crystal; symmetry; case; method; remark; volume [Å³/atom]; experiment
ordered ZnS0.5Te0.5; P3m1, #156; uniaxial [11-20] strain of +3%; Stillinger-Weber (force field); -; 24.3; -
Ti6N; Cmmm, #65; -; WC; -; 14.8; -
N2S3O; Cc, #9; -; rVV10; -; 18.3; -
Ag3CoC6P6; P-31m, #162; -; LDA; doubtful: it relaxed to a cell whose proportions differ from the given one's by over 8%; 18.9; -
CdS (cadmium(II) sulfide); R3m, #160; -; PET-OMAD-S+D3(BJ) (machine-learned potential); -; 24.0; CdS (F-43m): volume = 24.81 Å³/atom (diffraction)
V2Mg2IBr7; Cm, #8; -; rVV10; not the ground state; 27.3; -
VCr3B2; Fmm2; +1.6% uniaxial strain along [001]; HISS; -; 9.3; -
CoTaSi; F-43m, #216; -; HSE06; -; 14.4; -
Pt4Mg3YSb4; P-43m, #215; -; r²SCAN; -; 21.6; -
Al2RbCsS4; C2, #5; -; PET-MAD-S 1.6 (machine-learned potential); -; 30.0; -
TiSe; P63/mmc; -1% uniaxial strain along [0001]; PET-OMAD-S (machine-learned potential); -; 16.4; unstrained TiSe (P63/mmc): volume = 17.06 Å³/atom (diffraction)
TaV2; Cmcm; -; PET-OMAD-S (machine-learned potential); -; 14.5; TaV2 (Fd-3m): volume = 15.29 Å³/atom (diffraction)